DFT results

Task: estimate the MACE-MPA-0 (machine-learned potential) result for Rb2Ag2TiSe4 [C222].
Answer: volume 30.6 Å3/atom

Q: What does r²SCAN give for V2TiSiC4 [P3m1]?
A: The volume is 11.5 Å3/atom.

Task: estimate the PET-OMAD-S (machine-learned potential) result for CsLi2LaI6 [R3].
Answer: enthalpy of formation -1.46 eV per atom

Q: What does GGA-PBEsol give for xenotime YPO4?
A: The volume is 11.9 Å3/atom.
In experiments on YPO4 (I41/amd), the volume is 11.87 Å³/atom (diffraction).

Q: What does SCAN give for BeSe [P4_2/mnm] (+2% uniaxial strain along [001])?
A: The energy relative to the unstrained structure is 3.120 meV/atom and the uniaxial normal stress (compression negative) is 2.777 GPa.

Task: estimate the r2SCAN+D3(BJ)-ATM result for PtPdSe4 [C2/m] (+1.5% biaxial strain in the (100) plane).
Answer: volume 20.6 Å3/atom

Q: What does HSE give for Na2TiTeO6 [R3] (-2.4% biaxial strain in the (0001) plane, other dimensions held)?
A: The lowest ω_opt(Γ) (< 0 if imaginary) is 167.0 1/cm.

Q: What does GGA-PBEsol give for Ga4AlP4As [I-4m2]?
A: The elastic tensor component C13 is 59.06 GPa, the elastic tensor component C33 is 127.5 GPa, the elastic tensor component C44 is 62.55 GPa, the ν (Hill average) is 0.249, the theoretical Vickers hardness (H_v, empirical model) is 7.454 GPa and the polycrystalline longitudinal sound velocity is 6.039 km/s.

Q: What does r²SCAN give for V4WCr [P4/mmm]?
A: The average DOS within approximately ±0.2 eV of the Fermi level is 1.212 states/eV per atom.

Q: What does PET-OMat-S (machine-learned potential) give for ordered CdSe0.5S0.5 [C2/m] (remark: without LO-TO splitting)?
A: The highest optical phonon frequency at Γ is 216 1/cm.

Task: estimate the r²SCAN result for Ba3Zr2PbO9 [P-3m1] (-2.25% biaxial strain in the (0001) plane, other dimensions held).
Answer: average nearest-neighbor distance 2.238 angstrom, minimum first-shell coordination distance d_min of O 2.058 angstrom and d_max from O to its first coordination shell 2.121 angstrom

Task: estimate the PET-OMAD-S (machine-learned potential) result for BaAu2P2 [I4/mmm].
Answer: volume 20.4 Å3/atom

Q: What does SOGGA give for ScTiFe4 [F-43m] (remark: doubtful)?
A: The average DOS within approximately ±0.4 eV of the Fermi level is 0.904 states/eV per atom, the spin polarization around the Fermi energy is -3.07 % and the largest on-site spin moment is 1.647 μB.

Task: estimate the RPA@r2SCAN result for CaIr2Al3 [P4/mmm].
Answer: enthalpy of formation -0.67 eV per atom

Task: estimate the r²SCAN result for BaCu2Ga [C2/m].
Answer: calculated E_gap 0.00 eV

Q: What does HSE give for AlB5P5As [Pm] (-1% uniaxial strain along [010]) (remark: doubtful)?
A: The calculated E_gap is 0.37 eV.

Q: What does LDA give for CrAl3 [I4/mmm]?
A: The average DOS within approximately ±0.4 eV of the Fermi level is 0.480 states/eV per atom and the largest on-site spin moment is 1.412 μB.

Q: What does SOGGA give for NaPH2 [Imm2]?
A: The lowest ω_opt(Γ) (< 0 if imaginary) is 101.7 1/cm.

Q: What does r2SCAN-L give for BaZrO3 [I4/mcm] (+3% biaxial strain in the (001) plane, other dimensions held)?
A: The energy relative to the unstrained structure is 26.62 meV/atom and the mean in-plane stress (negative in compression) is 9.682 GPa.

Task: estimate the PET-OMat-S (machine-learned potential) result for Cd3SeTe2 [C2/c].
Answer: enthalpy of formation -0.35 eV per atom

Q: What does GGA-PBEsol give for In2SiGeO6 [P31m]?
A: The volume is 14.1 Å3/atom.

Task: estimate the r²SCAN result for Hg2Zn2S3Te [P3m1].
Answer: lowest ω_opt(Γ) (< 0 if imaginary) 16.37 1/cm

Q: What does r²SCAN give for MgSc2In [P4/mmm]?
A: The electrical resistivity at 300 K is 24.2 micro-ohm cm.

Q: What does HSE12s give for CuHg2BS4 [I-4] (+0.75% uniaxial strain along [100])?
A: The calculated lowest direct bandgap is 1.377 eV.

Q: What does rVV10 give for InAl2Te3 [C2/m]?
A: The compression modulus is 23 GPa.

Q: What does HSE give for chalcopyrite AgAlSe2 (+2% uniaxial strain along [001])?
A: The calculated E_gap is 2.31 eV.
Experiment gives unstrained AgAlSe2 (I-42d) a band gap of 2.55 eV.

Q: What does HSE give for LaPtAs [P-6m2]?
A: The average DOS within approximately ±0.2 eV of the Fermi level is 0.259 states/eV per atom and the mean Fermi velocity ⟨v_F⟩ is 3.940 10⁵ m/s.

Task: estimate the r²SCAN result for MgAl2SnO6 [R3] (+1.5% biaxial strain in the (0001) plane).
Answer: energy relative to the unstrained structure 6.488 meV/atom and mean in-plane stress (negative in compression) 6.998 GPa

Q: What does PET-MAD-S 1.6 (machine-learned potential) give for Ru2Al3 [I4/mmm]?
A: The volume is 13.6 Å3/atom.

Task: estimate the GGA-PBEsol result for CsAuF6 [R-3] (-3% biaxial strain in the (10-10) plane, other dimensions held).
Answer: energy relative to the unstrained structure 3.417 meV/atom and mean in-plane stress (negative in compression) -1.107 GPa

Q: What does r²SCAN give for BaAuZn2 [R-3m] (on the lattice of BaPdZn2)?
A: The average DOS within approximately ±0.2 eV of the Fermi level is 0.638 states/eV per atom and the mean Fermi velocity ⟨v_F⟩ is 5.377 10⁵ m/s.

Q: What does LAK give for Ti3Pt3GeSi2 [Imm2] (remark: doubtful: it includes the strain energy of another functional's geometry)?
A: The enthalpy of formation is -0.99 eV per atom.